r²SCAN0 run on Be5STe4 (space group R3m) finished: calculated E_g = 3.30 eV
DFT-HSE06 run on SrMn2Sb2 (space group I4/mmm), at 0.5 GPa finished: calculated E_g = 0.63 eV
DFT-HSE06 run on Mg2PtO4 (space group Pbam) finished: calculated E_g = 3.71 eV
DFT-HSE06 run on SbRhF6 (space group R-3) finished: calculated E_g = 3.31 eV
PBEsol+SOC run on La2MgZnN (space group P4/mmm) finished: calculated E_g = 0.00 eV
MS0 run on Mg2Sc6BO (space group Fm-3m) finished: calculated E_g = 0.00 eV
MS2 run on MgAl2Se4 (space group I-42m) finished: calculated E_g = 2.75 eV
DFT-HSE06 run on Ag2TiCl6 (space group R-3), on the lattice of Ag2ZrCl6 finished: calculated E_g = 2.74 eV
DFT-r2SCAN run on MoNiSn (space group P63/mmc) finished: calculated E_g = 0.00 eV
DD-RSH-CAM run on GaS (space group R-3m), +0.75% shear strain between [11-20] and [0001] finished: calculated E_g = 2.91 eV; vs experiment: GaS (3-layer polytype, R-3m): band gap 2.55 eV (film, room-temperature photoluminescence)
DFT-r2SCAN run on Cs5HBrF3 (space group Cm) finished: calculated E_g = 3.81 eV
HISS run on Mg3Rh3In (space group R-3m) finished: calculated E_g = 0.00 eV
DFT-PBEsol run on Cs3SeO4H (space group P-43m) finished: calculated E_g = 1.68 eV
HISS run on MgZr3N (space group Pmmm), -3.6% biaxial strain in the (100) plane finished: calculated E_g = 0.00 eV
DFT-HSE06 run on NaCl-type MgSe finished: calculated E_g = 2.66 eV; vs experiment: MgSe (zinc blende, F-43m): band gap 4.05 eV (300 K)
DFT-HSE06 run on Ca4Pt (space group Pm-3m) finished: calculated E_g = 0.00 eV
DFT-HSE06 run on BaAl2SiSe6 (space group P1) finished: calculated E_g = 3.31 eV
r²SCAN+D3(BJ)+SOC run on Ga5N2As2Sb (space group R3m), +1% biaxial strain in the (0001) plane finished: calculated E_g = 0.00 eV
DFT-HSE06 run on Sr4ZnIn (space group P4/mmm), +2.4% uniaxial strain along [001] finished: calculated E_g = 0.00 eV
DFT-HSE06 run on BaMgAl (space group I4/mmm) finished: calculated E_g = 0.00 eV
DFT-r2SCAN run on Cd2ZnS3 (space group P63mc) finished: calculated E_g = 1.76 eV
DFT-HSE06 run on MgCd3S3Se (space group P3m1), at 3 GPa finished: calculated E_g = 2.10 eV
DFT-HSE06 run on Au3Li (space group P4/mmm), on the lattice of Au3Zn finished: calculated E_g = 0.00 eV
DFT-r2SCAN run on CaY2AlO (space group P4/mmm) finished: calculated E_g = 0.00 eV
DFT-HSE06 run on Cs2TeF4Br2 (space group I4/mmm) finished: calculated E_g = 3.40 eV
DFT-PBEsol run on LiCuGa2Se2S2 (space group C2) finished: calculated E_g = 0.85 eV
DFT-HSE06 run on Cd5STe4 (space group Imm2) finished: calculated E_g = 1.33 eV
DFT (LDA) run on RbCs2Bi (space group Fm-3m) (remark: doubtful: the gap is so narrow that the bands may be crossed or inverted) finished: calculated E_g = 0.07 eV
DFT-HSE06 run on Ca3Zn (space group Pm-3m) finished: calculated E_g = 0.00 eV
DFT-r2SCAN run on AlGa2PAs2 (space group I-4m2) finished: calculated E_g = 1.79 eV
HISS run on CuTe2S (space group Cm), on the lattice of AgTe2S finished: calculated E_g = 0.00 eV
DFT-HSE06 run on PdPtAl4 (space group P4/mmm) finished: calculated E_g = 0.00 eV